Calculated properties

Compound, Symmetry, System, Method, Remark, Result, lab value
Ir-Pt-Pd compound IrPt2Pd, "P4/mmm, tetragonal", -, DFT-PBEsol, -, density of electronic states g(E) within roughly 0.2 eV on either side of the Fermi level 1.701 states/eV per atom; ⟨v_F⟩ 2.992 10⁵ m/s; Hill-averaged shear modulus G_H 94.23 GPa; Hill-averaged Young's modulus 254.3 GPa; elastic constant C11 397.5 GPa; elastic constant C12 217.7 GPa, -
Co-Ni-Al compound Co2NiAl, "P4/mmm, tetragonal", pressure: 3 GPa, DFT-PBEsol, -, density of electronic states g(E) within roughly 0.2 eV on either side of the Fermi level 1.221 states/eV per atom; ⟨v_F⟩ 1.860 10⁵ m/s; near-E_F spin polarization -70.59 %; largest local spin magnetic moment μ_spin 1.303 μB, -
Zn2Sn2S3Se, "Cm, monoclinic", -, DFT-PBEsol, -, volumetric mass density 4.574 g/cm3; average nearest-neighbor distance 2.396 Å; lattice constant a 16.10 Å; lattice constant b 3.838 Å; lattice parameter c 6.593 Å; angle β between the conventional lattice vectors a and c 104.5 deg, -
Zr3CoPtNiAl3, "P-6, hexagonal", -, MACE-MPA-0 (machine-learned potential), -, bulk modulus K 138 GPa, -
Al2O3, R-3, -, DFT-r2SCAN, -, lattice constant a 4.800 Å; lattice parameter c 13.39 Å; volumetric mass density 3.801 g/cm3; average nearest-neighbor distance 1.846 Å, "Al2O3 (hexagonal, R-3c): density 3970 kg/m³"
NiPt5Fe2, I4/mmm, "-3.6% biaxial strain in the (001) plane, other dimensions held", DFT-r2SCAN, -, net spin moment 1.2 μB per atom, -
Li2BaS2 (lithium barium sulfide), "P-3m1, trigonal", -, DFT-PBEsol, without LO-TO splitting, highest phonon wavenumber at q = 0 (without LO–TO splitting) 393 cm-1, -
GeSbTe3, "R3m, rhombohedral", -, SCAN+rVV10, -, volume per atom 30 Å³/atom, -
GaAl5PAs5, "P3m1, trigonal", "(0001) biaxial strain, ε = +1.2%", evGW0@r2SCAN, -, calculated direct band gap 2.249 eV, -
CaCuO2 (calcium copper oxide), "P4/mmm, tetragonal", -, r2SCAN+D3(BJ), -, volume per atom 11 Å³/atom, -
Ca3AlO (calcium aluminum oxide), "Pm-3m, cubic", "uniaxial [110] strain of +1%, laterally clamped", DFT-r2SCAN, -, lowest zone-center optical phonon frequency (negative if imaginary) 147.5 cm-1, -
PtTe2 (platinum telluride), "Pnnm, orthorhombic", -, DFT-HSE06, without LO-TO splitting, highest phonon wavenumber at q = 0 (without LO–TO splitting) 159 cm-1, -
Mg4HfGe3O12, P-1, -, DFT-r2SCAN, without LO-TO splitting, highest phonon wavenumber at q = 0 (without LO–TO splitting) 810 cm-1, -
SnSe2 (tin selenide), "Pa-3, cubic", -, HISS, -, volume per atom 30 Å³/atom, SnSe2 (P-3m1): volume 25.64 Å³/atom (diffraction)
MgCdZn2Se4 (magnesium cadmium zinc selenide), "P-42m, tetragonal", -, PET-MAD-S 1.6+D3(BJ) (machine-learned potential), -, Hill-averaged shear modulus G_H 21.70 GPa; Hill-averaged Young's modulus 57.69 GPa; elastic constant C11 72.64 GPa; elastic constant C12 46.54 GPa; elastic constant C13 47.99 GPa; elastic constant C33 76.98 GPa, -
ZnCd3STe3, P3m1, -, DFT-HSE06, -, m_e* 0.14 m_0, -